DFT results

According to DSH, AlB$_2$P$_2$As in P2$_1$ has a computed max. energy gap near E$_F$ of 0.899 eV and a computed occupied-unoccupied gap of 0.899 eV. According to HSE06, trigonal Se in P3121 has a computed max. energy gap near E$_F$ of 1.573 eV and a computed occupied-unoccupied gap of 1.573 eV. Experiment gives it a band gap of 1.8 eV (grey (trigonal)). At the HSE06 level, Ge substituting for Ag (4-fold site) in Ag6SiSO8 in I41/amd (1 in 12) (remark: doubtful) shows a computed max. energy gap near E$_F$ of 0.961 eV. At the mTASK level, Sr$_2$H$_2$BrI in P4mm shows a computed max. energy gap near E$_F$ of 6.129 eV and a computed occupied-unoccupied gap of 6.129 eV. At the M06-SX level, CdHg$_2$ZnTe$_4$ in P1 shows a computed max. energy gap near E$_F$ of 0.982 eV and a computed occupied-unoccupied gap of 0.982 eV. At the PBEsol0 level, Nb incorporated on the Mo sublattice in La$_2$MoO$_6$ in P2$_1$/c (1-in-4 replacement) shows a computed max. energy gap near E$_F$ of 2.999 eV, a computed occupied-unoccupied gap of 1.549 eV, a net spin magnetization integrated over the cell of 1 μB and a max. atomic spin moment m$_s$ of 0.290 μB. In experiments on undoped La2MoO6 (I-42m), the band gap is 3.65 eV (powder, absorption edge from reflection spectrum). According to PBE0, GaAlPSb in Pm has a computed max. energy gap near E$_F$ of 1.739 eV and a computed occupied-unoccupied gap of 1.739 eV. At the HSE06 level, Se incorporated on the Sn sublattice in chalcopyrite-type zinc tin diphosphide (1-in-10 replacement) shows a computed max. energy gap near E$_F$ of 1.228 eV and a computed occupied-unoccupied gap of 1.228 eV. In experiments on undoped ZnSnP2 (I-42d), the band gap is 1.66 eV (298 K, direct). At the RS-DDH level, P incorporated on the Se sublattice in KBiSeTe in R3m (1-in-7 replacement) shows a computed max. energy gap near E$_F$ of 1.229 eV, a net spin magnetization integrated over the cell of 1 μB and a max. atomic spin moment m$_s$ of 0.157 μB. According to HSE06, chalcopyrite AGS has a computed max. energy gap near E$_F$ of 2.274 eV and a computed occupied-unoccupied gap of 2.274 eV. As measured, AgGaS2 (I-42d) has a band gap of 2.7 eV (77 K, photoluminescence excitation). According to PBEsol, a neutral S vacancy in Zn4S2SeTe in Pmm2 (32-atom cell) has a computed max. energy gap near E$_F$ of 1.184 eV and a computed occupied-unoccupied gap of 1.184 eV. According to r2SCANh, a neutral Se-on-Cl antisite in Ni$_3$Se$_4$O$_{10}$Cl$_2$ in C2/m (38 atoms/cell) (remark: not the ground state) has a computed max. energy gap near E$_F$ of 1.658 eV, a computed occupied-unoccupied gap of 1.088 eV, a net spin magnetization integrated over the cell of 11 μB and a max. atomic spin moment m$_s$ of 1.726 μB. At the DD-r2SCANH level, Ir incorporated on the Mg sublattice in CaIrO3-type magnesium metagermanate (1-in-6 replacement) (remark: doubtful) shows a computed max. energy gap near E$_F$ of 2.642 eV. When undoped MgGeO3 (Pbca) is measured, the optical gap is 5.68 eV (polycrystal, 295 K, diffuse reflectance). According to HSE06, Ga substituting for In (site 2 of 2) in In2PAs in Pmc21 (1 in 16) has a computed max. energy gap near E$_F$ of 0.940 eV and a computed occupied-unoccupied gap of 0.940 eV. According to N12-SX, a neutral Zn-on-Hg antisite (site 1 of 2) in MgHg$_2$Zn$_2$Te$_5$ in Cm (30 atoms/cell) has a computed max. energy gap near E$_F$ of 1.108 eV and a computed occupied-unoccupied gap of 1.108 eV. According to DSH, Ag$_3$CuIn$_4$Te$_8$ in P$\bar{4}$ has a computed max. energy gap near E$_F$ of 1.189 eV and a computed occupied-unoccupied gap of 1.189 eV. At the HSE06 level, SiC (carborundum) in P3m1 shows a computed max. energy gap near E$_F$ of 2.655 eV and a computed occupied-unoccupied gap of 2.655 eV. In experiments on SiC (α, P63mc), the band gap is 2.9 eV (indirect, approximate). At the r2SCAN+SOC level, Au incorporated on the Ga sublattice in chalcopyrite copper gallium ditelluride (1-in-8 replacement) shows a computed max. energy gap near E$_F$ of 0.339 eV and a computed occupied-unoccupied gap of 0.000 eV. As measured, undoped CuGaTe2 (chalcopyrite, I-42d) has a band gap of 1.24 eV. At the HSE06 level, Bi incorporated on the Ta sublattice in trirutile zinc tantalate (1-in-8 replacement) shows a computed max. energy gap near E$_F$ of 2.971 eV and a computed occupied-unoccupied gap of 2.971 eV. Experiment gives undoped ZnTa2O6 (Pbcn) a band gap of 4.36 eV. At the HSE06 level, Tl$_3$TaS$_4$ in I$\bar{4}$3m shows a computed max. energy gap near E$_F$ of 3.285 eV and a computed occupied-unoccupied gap of 3.285 eV. Measurements on it find a band gap of 2.6 eV. According to PBEsol, a neutral Cd-site vacancy (site 1 of 4) in Cd$_8$SeTe$_7$ in Fmm2 (32 atoms/cell) has a computed max. energy gap near E$_F$ of 0.714 eV and a computed occupied-unoccupied gap of 0.000 eV. At the LDA level, Ga substituting for Si in SiTe in Cmc21 (1 in 24) (remark: doubtful: the k-points may have missed a band edge, or a crossing of bands) shows a computed max. energy gap near E$_F$ of 0.332 eV and a computed occupied-unoccupied gap of 0.000 eV. Experimentally, undoped SiTe (amorphous) has an optical gap of 1.24 eV (mobility edge to mobility edge transition, pump-probe reflectivity). At the MVS level, tetragonal lead titanium oxide shows a computed max. energy gap near E$_F$ of 1.730 eV and a computed occupied-unoccupied gap of 1.730 eV. According to HSEsol, Pb substituting for In in InGeI3 in Cmcm (1 in 6) has a computed max. energy gap near E$_F$ of 1.859 eV and a max. atomic spin moment m$_s$ of 0.091 μB. At the PBEsol level, a neutral interstitial Cu atom in NaAgV$_2$O$_4$F$_4$ in P2/c (48 atoms/cell) shows a computed max. energy gap near E$_F$ of 1.049 eV and a computed occupied-unoccupied gap of 0.046 eV. According to r2SCAN+D3(BJ), S incorporated on the P sublattice (site 4 of 4) in In$_3$Al$_3$P$_4$As$_2$ in P3m1 (1-in-12 replacement) has a computed max. energy gap near E$_F$ of 0.892 eV and a computed occupied-unoccupied gap of 0.000 eV. According to HSE06, In incorporated on the Zn sublattice in MgHg$_2$ZnS$_4$ in R3m (1-in-4 replacement) has a computed max. energy gap near E$_F$ of 1.192 eV and a computed occupied-unoccupied gap of 0.000 eV. According to mBJ, a neutral S-on-Pb antisite (next to 5 S and 1 Se) in Pb7S6Se in R-3 (28-atom cell) has a computed max. energy gap near E$_F$ of 0.998 eV and a computed occupied-unoccupied gap of 0.998 eV. According to HISS, O incorporated on the F sublattice (site 1 of 3) in CaPdF$_5$ in C2/c (dopant: O, 3.33%) (remark: doubtful: a hybrid seldom loses a moment, so this one has probably kept a false state from its start) has a computed max. energy gap near E$_F$ of 1.131 eV, a computed occupied-unoccupied gap of 0.000 eV, a net spin magnetization integrated over the cell of 0.000 μB and a max. atomic spin moment m$_s$ of 0.725 μB. At the PBEsol level, Se incorporated on the S sublattice (site 2 of 3) in wurtz-stannite MgCu$_2$SiS$_4$ (1-in-16 replacement) shows a computed max. energy gap near E$_F$ of 1.640 eV and a computed occupied-unoccupied gap of 1.640 eV. When undoped MgCu2SiS4 (orthorhombic, Pmn21) is measured, the band gap is 3.2 eV. According to HSE06, a freestanding sheet of LaPtI has a computed max. energy gap near E$_F$ of 1.482 eV and a computed occupied-unoccupied gap of 1.482 eV. According to HSE06, HgZnSeTe in R3m has a computed max. energy gap near E$_F$ of 0.582 eV and a computed occupied-unoccupied gap of 0.582 eV.